Calculated properties

When L12 Ni₃Si (biaxial ε∥ = +2%, (001) plane) is calculated with PBEsol (remark: doubtful), the mean density of states in a window of roughly ±0.2 eV centred on EF is 0.452 states/eV per atom.
When hexagonal VInP₂Br₂ [P-6m2] (-1% [1-100] uniaxial strain) is calculated with PBE+D3(BJ), the mean density of states in a window of roughly ±0.2 eV centred on EF is 0.577 states/eV per atom, the strain energy Es is 0.405 meV/atom and the uniaxial stress σ (positive in tension) is -0.540 GPa.
When WMoCuAl5 [P4/mmm] (+1.5% biaxial strain in the (110) plane) is calculated with PBE (remark: doubtful), the mean density of states in a window of roughly ±0.2 eV centred on EF is 0.135 states/eV per atom.
When orthorhombic AlInSb₂ [Amm2] (+4.5% [100]/[010] shear strain) is calculated with LDA, the mean density of states in a window of roughly ±0.2 eV centred on EF is 0.459 states/eV per atom.
When orthorhombic Sn₂Au₂AgIn [Immm] is calculated with LDA, the mean density of states in a window of roughly ±0.2 eV centred on EF is 0.419 states/eV per atom.
We ran MS2 on beta-WB [Cmcm] and found that its mean density of states in a window of roughly ±0.2 eV centred on EF is 0.396 states/eV per atom and its Fermi-surface average of vF is 6.705 10⁵ m/s.
We ran PBE on orthorhombic WTa [Cmmm] and found that its mean density of states in a window of roughly ±0.2 eV centred on EF is 0.758 states/eV per atom and its Fermi-surface average of vF is 6.261 10⁵ m/s.
We ran LDA on TaNbCr4 [F-43m] and found that its mean density of states in a window of roughly ±0.2 eV centred on EF is 1.103 states/eV per atom.
When GeScInSe4 [I-4m2] (+3% biaxial strain in the (001) plane) is calculated with PBEsol, the mean density of states in a window of roughly ±0.2 eV centred on EF is 0.216 states/eV per atom, the strain energy Es is 17.50 meV/atom and the average of the two in-plane principal stresses (tension taken as positive) is 3.768 GPa.
We ran r2SCAN on orthorhombic ScLa₃ [Imm2] (remark: doubtful: the average over energy may be far from the value at the Fermi level itself, and can even change the other way) and found that its mean density of states in a window of roughly ±0.2 eV centred on EF is 1.639 states/eV per atom.
When HfMoN2 [P-6m2] is calculated with PBEsol, the mean density of states in a window of roughly ±0.2 eV centred on EF is 0.446 states/eV per atom and the Fermi-surface average of vF is 4.794 10⁵ m/s.
We ran PBEsol on BaSrMo2O6 [P4/mmm] (+1% biaxial strain in the (110) plane) (remark: doubtful) and found that its mean density of states in a window of roughly ±0.2 eV centred on EF is 0.359 states/eV per atom and its strain energy Es is 2.522 meV/atom.
We ran PBE on CuCdGe2O6 [R3] and found that its mean density of states in a window of roughly ±0.2 eV centred on EF is 0.355 states/eV per atom, its electron spin polarization in an energy window around EF is -99.88 % and its largest local magnetic moment (spin contribution) is 0.607 μ_B.
When rhombohedral NiFeC₂O₆ [R-3] is calculated with RPBE (remark: not the ground state), the mean density of states in a window of roughly ±0.2 eV centred on EF is 0.463 states/eV per atom, the electron spin polarization in an energy window around EF is -100 % and the largest local magnetic moment (spin contribution) is 3.761 μ_B.
We ran optB88-vdW on rhombohedral NiCoMo₂Si₂ [R-3m] (-0.75% [11-20] uniaxial strain) and found that its mean density of states in a window of roughly ±0.2 eV centred on EF is 0.657 states/eV per atom.
We ran PW91 on AuMnSb [P4/nmm] and found that its mean density of states in a window of roughly ±0.2 eV centred on EF is 0.524 states/eV per atom, its electron spin polarization in an energy window around EF is -11.97 % and its largest local magnetic moment (spin contribution) is 3.538 μ_B. As measured, AuMnSb (F-43m) has an ordered moment of 4.2 μB (for Mn).
When monoclinic NiTi₃Si₄ [Pm] (biaxial ε∥ = -4.5%, (100) plane) is calculated with PBEsol, the mean density of states in a window of roughly ±0.2 eV centred on EF is 0.451 states/eV per atom, the strain energy Es is 52.89 meV/atom and the average of the two in-plane principal stresses (tension taken as positive) is -13.87 GPa.
When orthorhombic CdAu₂Pt₄Li [Pmmm] ((001) plane strained biaxially by +2.4%, remaining dimensions unchanged) is calculated with r2SCAN, the mean density of states in a window of roughly ±0.2 eV centred on EF is 0.433 states/eV per atom.
When ilmenite MnCoO₃ ((0001) plane strained biaxially by +1.6%, remaining dimensions unchanged) is calculated with PBEsol (remark: not the ground state), the mean density of states in a window of roughly ±0.2 eV centred on EF is 0.717 states/eV per atom, the electron spin polarization in an energy window around EF is -67.26 %, the largest local magnetic moment (spin contribution) is 2.797 μ_B and the average of the two in-plane principal stresses (tension taken as positive) is 7.026 GPa.
When hexagonal GaPtMn [P6₃/mmc] (+1% [1-100] uniaxial strain) is calculated with PBEsol, the mean density of states in a window of roughly ±0.2 eV centred on EF is 0.573 states/eV per atom, the electron spin polarization in an energy window around EF is -30.07 %, the largest local magnetic moment (spin contribution) is 3.269 μ_B, the strain energy Es is 0.617 meV/atom and the uniaxial stress σ (positive in tension) is 1.459 GPa.
When an ultrathin sheet of VSSe is calculated with r2SCAN (remark: doubtful), the mean density of states in a window of roughly ±0.2 eV centred on EF is 0.359 states/eV per atom and the largest local magnetic moment (spin contribution) is 1.221 μ_B.
We ran PBE+D3 on tetragonal PbSn₃In₄ [I-42m] and found that its mean density of states in a window of roughly ±0.2 eV centred on EF is 0.523 states/eV per atom.
We ran AM05 on orthorhombic BiGaCu₆ [Pmm2] and found that its mean density of states in a window of roughly ±0.2 eV centred on EF is 0.285 states/eV per atom.
When hexagonal CrNbSi [P-62m] is calculated with PBE, the mean density of states in a window of roughly ±0.2 eV centred on EF is 0.553 states/eV per atom.
When cubic Ti [Fm-3m] is calculated with PBE, the mean density of states in a window of roughly ±0.2 eV centred on EF is 1.718 states/eV per atom, the Fermi-surface average of vF is 3.392 10⁵ m/s, the Hill-averaged shear modulus GH is 37.71 GPa, the VRH-averaged elastic modulus E is 101.3 GPa, the stiffness matrix element C11 is 133.3 GPa and the stiffness matrix element C12 is 94.80 GPa. In the lab, Ti (hcp, P63/mmc) shows a Young's modulus of 110 GPa. In the lab, Ti (phase not stated) shows a shear modulus of 44 GPa (listed as C44 of isotropic polycrystal).
We ran LDA on tetragonal Cu₂AsCl [P4mm] and found that its mean density of states in a window of roughly ±0.2 eV centred on EF is 0.329 states/eV per atom and its Fermi-surface average of vF is 4.835 10⁵ m/s.
We ran r2SCAN on trigonal AuCu₂Ag [P3m1] ((10-10) plane strained biaxially by +2.4%, remaining dimensions unchanged) and found that its mean density of states in a window of roughly ±0.2 eV centred on EF is 0.279 states/eV per atom and its Fermi-surface average of vF is 11.73 10⁵ m/s.
We ran LDA (VWN) on hexagonal HfZrN₂ [P-6m2] and found that its mean density of states in a window of roughly ±0.2 eV centred on EF is 0.259 states/eV per atom.
We ran PBE on a sheet of BiTaTe2Se2 (remark: doubtful) and found that its mean density of states in a window of roughly ±0.2 eV centred on EF is 0.282 states/eV per atom.
When rock salt HfC [Fm-3m] is calculated with PBE, the mean density of states in a window of roughly ±0.2 eV centred on EF is 0.140 states/eV per atom.
When TaMoCSi [R3m] (-0.8% biaxial strain in the (0001) plane) is calculated with PBEsol, the mean density of states in a window of roughly ±0.2 eV centred on EF is 0.776 states/eV per atom, the Fermi-surface average of vF is 3.934 10⁵ m/s, the strain energy Es is 1.334 meV/atom and the average of the two in-plane principal stresses (tension taken as positive) is -1.931 GPa.
We ran PBEsol on cubic KSb₂ [Fd-3m] (at the lattice parameters of KBi₂) (remark: doubtful) and found that its mean density of states in a window of roughly ±0.2 eV centred on EF is 0.827 states/eV per atom.